Calculated properties

[HSE06] silver(II) fluoride, two-dimensional crystal (remark: doubtful: this k-mesh is coarse for a metal): WF = 7.54 eV
[GFN1-xTB (tight binding)] SnGe (space group P63mc), ε_biax = +2.4% in the (11-20) plane, all other strains zero: lowest Γ-point phonon frequency excluding acoustic modes (imaginary reported as negative) = 36.78 cm-1
[WC] GeSc2Te4, two-dimensional crystal, uniaxial strain of +2.4% parallel to the shortest primitive vector, no Poisson relaxation: CBM depth below vacuum = 4.58 eV
[PBEsol] In2Al2S3Se (space group Pm): lattice parameter along the a axis = 4.538 Å, b lattice parameter = 3.799 Å, cell length c = 10.29 Å, density = 4.296 g/cm³, nearest-neighbor distance averaged over all atoms = 2.439 Å, β (conventional cell) = 90.48 degrees
[r2SCAN+D3(BJ)-ATM] Ba3SnTi2O9 (space group P4/mmm), +1% biaxial strain parallel to (100): total energy per atom referenced to zero strain = 2.771 meV/atom, mean in-plane stress σ_∥ (positive = tensile) = 3.309 GPa
[r2SCAN+rVV10] Ru5Ni3 (space group Im-3m): calculated bandgap energy = 0.00 eV
[HSE06@PBE] zinc-blende GaP (space group F-43m): calculated minimum direct band gap = 2.793 eV [lab value: smallest direct gap 2.78 eV (E0 end point of the alloy series)]
[PBE] TaSi (space group Cmmm): volume = 15.8 Å3/atom
[LDA] Zn3S2Se (space group P2/m): volume = 16.8 Å3/atom
[PBE] Mg2CdZn5S8 (space group R3m): volume = 21.6 Å3/atom
[PET-OMat-S (machine-learned potential)] GeSi6C (space group Pm), +1% biaxial strain in the (010) plane: total energy per atom referenced to zero strain = 2.404 meV/atom, mean in-plane stress σ_∥ (positive = tensile) = 2.092 GPa
[LDA] LiInPI (space group R3m), constrained to the LiInPBr lattice: hole effective mass m_h* harmonically averaged over directions = 0.488 mₑ